Simulation summary

KInP2 [P-421m] by r²SCAN+rVV10 => ΔE$_{f}$ -0.40 eV per atom
EuO$_{6}$Ta$_{2}$ [P4/mmm] by PBE => ΔE$_{f}$ -2.99 eV per atom
Na2GeO3 [Cmc21] by PBE => ΔE$_{f}$ -1.77 eV per atom
BO$_{4}$Ta [Pmma] by HSE06 => ΔE$_{f}$ -2.76 eV per atom
Fe2GeO5 [I41/amd] by r²SCAN+U => ΔE$_{f}$ -1.71 eV per atom
CoMnSc$_{2}$ [Fm-3m] by r2SCAN => ΔE$_{f}$ -0.15 eV per atom
CaMnO3 [I4/mcm] by r²SCAN+U => ΔE$_{f}$ -2.53 eV per atom; vs experimental value: CaMnO3 (Pnma): formation enthalpy = -1238 kJ/mol (powder)
CoRhSi$_{2}$Sr [P4/nmm], non-spin-polarized by r2SCAN => ΔE$_{f}$ -0.70 eV per atom
Li2PbO2 [Pmn21] by r2SCAN => ΔE$_{f}$ -1.64 eV per atom
1T-Cl$_{2}$V [P-3m1] by r²SCAN+rVV10 => ΔE$_{f}$ -1.77 eV per atom; vs experimental value: formation enthalpy = -452 kJ/mol (298 K)
LiBe(CO3)F [R3] by r2SCAN => ΔE$_{f}$ -2.36 eV per atom
NaPbNbTcO6 [Cm] by r2SCAN => ΔE$_{f}$ -2.11 eV per atom
Ca2Be2ZrN4 [P-1] by r2SCAN => ΔE$_{f}$ -1.44 eV per atom
AgCs$_{4}$H$_{3}$ [Pm-3m] by r2SCAN => ΔE$_{f}$ -0.08 eV per atom
Cl$_{2}$FLu [Immm] by optB86b-vdW => ΔE$_{f}$ -3.00 eV per atom
SiAsTe3 [P2/m] by r²SCAN+rVV10 => ΔE$_{f}$ -0.01 eV per atom
Li3CuF6 [R3] by r2SCAN => ΔE$_{f}$ -2.60 eV per atom
Nd4Cu3ReO12 [Pmmn] by r2SCAN => ΔE$_{f}$ -2.42 eV per atom
Ba$_{2}$BrO$_{3}$Tl [P6$_{3}$/mmc] by r2SCAN => ΔE$_{f}$ -2.14 eV per atom
α-VO(SO4) [P4/n] by r²SCAN+U => ΔE$_{f}$ -1.91 eV per atom; vs experimental value: VO(SO4) (phase not stated): formation enthalpy = -312.5 kcal/mol (298 K)
Li$_{2}$Pt [P6/mmm] by PBE => ΔE$_{f}$ -0.54 eV per atom
LuSI [P42/mmc] by PBE => ΔE$_{f}$ -1.72 eV per atom
BaCoO$_{2}$ [P2$_{1}$/c] by r²SCAN+U => ΔE$_{f}$ -2.07 eV per atom
Bi$_{3}$I$_{2}$O$_{4}$Rb [Amm2] by r2SCAN => ΔE$_{f}$ -1.30 eV per atom